First-principles data

PBEsol+SOC predicts that rock-salt CdTe (Fm-3m) has a DOS within ~0.2 eV of EF of 0.461 states/eV per atom and an average electron speed at the Fermi level of 5.379 10⁵ m/s.

GFN1-xTB (tight binding) predicts that a sheet of PbSe (+1% biaxial strain in its plane) (remark: without LO-TO splitting) has a highest phonon wavenumber at q = 0 (without LO–TO splitting) of 201 cm⁻¹.

PBEsol predicts that Nb4CN2 (No. 139) has a calculated density of 8.239 g/cm^3, an average nearest-neighbor distance of 2.134 Å, a lattice parameter a of 4.381 Å, a unit cell dimension c of 8.644 Å and a mean distance between the Nb site and its first-shell neighbors of 2.174 Å.

PBEsol predicts that β-FeB (Pnma) (+0.8% biaxial strain in the (001) plane) has an average volume per atom of 7.9 A^3/atom. When unstrained FeB (Pnma) is measured, the volume is 8.23 Å³/atom (300 K, diffraction).

LDA gives Na6CdI8 (Fm-3m) (remark: doubtful: it includes the strain energy of another functional's geometry) an E_form of -1.40 eV/atom.

HSE06 predicts that cubic Pb2CoTeO6 (remark: not the ground state) has a maximum site-projected spin moment of 2.713 μB. When Pb2CoTeO6 (monoclinic ordered double perovskite, P21/c) is measured, the ordered moment is 2.43 μB (for Co, 5 K, neutron powder diffraction).

rigid-ion Morse (force field) predicts that ordered CaTi0.5Zr0.5O3 (No. 123) has an average volume per atom of 12.7 A^3/atom.

LDA gives an ultrathin sheet of InSe a calculated band gap Eg of 1.65 eV.

PBEsol predicts that SnCsI2Br perovskite (No. 123) has an E_form of -1.18 eV/atom.

GFN1-xTB (tight binding) gives ordered Al0.5Ga1.5O3 (No. 146) (-0.8% (10-10) biaxial strain) a strain-induced change in total energy of 0.833 meV per atom and an average in-plane normal stress (+ tensile, − compressive) of -1.679 GPa.

LDA gives Ca3AsSb (Pmm2) (remark: doubtful) a directionally averaged hole effective mass (harmonic mean) of 0.643 mₑ.

MACE-MPA-0 (machine-learned potential) predicts that GaInYN3 (No. 12) has an E_form of -0.44 eV/atom.

r2SCAN gives HgZnCd2Mg2Te6 (No. 5) (biaxially strained by +1% in the (100) plane, cell otherwise fixed) an average nearest-neighbor distance of 2.769 Å, a minimum distance from Cd to its nearest neighbors of 2.844 Å and a maximum first-shell bond length around cadmium of 2.856 Å.

PET-MAD-S 1.6 (machine-learned potential) gives Hf5SiN8 (No. 166) an E_form of -1.63 eV/atom.

r2SCAN predicts that L11 AgPt (No. 166) has a calculated density of 15.67 g/cm^3, an average nearest-neighbor distance of 2.797 Å, a lattice parameter a of 2.797 Å and a mean bond length between the Ag site and its 12 nearest neighbours of 2.832 Å.

PBE gives CuMg5O6 (No. 12) an average volume per atom of 9.6 A^3/atom.

PBE predicts that Ti2Si3C5 (P3m1) (-1% uniaxial strain along [0001]) (remark: doubtful: it includes the strain energy of another functional's geometry) has a strain-induced change in total energy of 2.807 meV per atom.

r2SCAN gives ordered W0.5Mo0.5N (No. 25) (uniaxial [010] strain of +0.75%) a maximum first-shell bond length around tungsten of 2.199 Å and an average strain perpendicular to the loading direction of -0.198 %.

MACE-MPA-0 (machine-learned potential) gives KScTi2O6 (P4/mmm) an elastic stiffness c11 of 288.0 GPa, an elastic stiffness c12 of 127.8 GPa, an elastic stiffness c13 of 101.1 GPa, an elastic stiffness c33 of 401.4 GPa and an elastic stiffness c44 of -0.17 GPa.

MACE-MPA-0+D3(BJ) (machine-learned potential) predicts that GdBa2SbO6 double perovskite has a K0 of 128 GPa.

SevenNet-l3i5+D3(BJ) (machine-learned potential) gives Sr2Na2CS (No. 174) a lowest optical phonon frequency at Γ (imaginary shown as negative) of 76.78 cm⁻¹.

HSE03 gives ordered WTaSe3.5Te0.5 (No. 6) a calculated band gap Eg of 0.00 eV.

PBEsol gives ordered In0.5Al0.5GaO3 (No. 8) a calculated minimum direct band gap of 2.158 eV.

HSE06 gives tetragonal SnBaF4 (biaxially strained by -2.4% in the (001) plane, cell otherwise fixed) a calculated minimum direct band gap of 4.508 eV.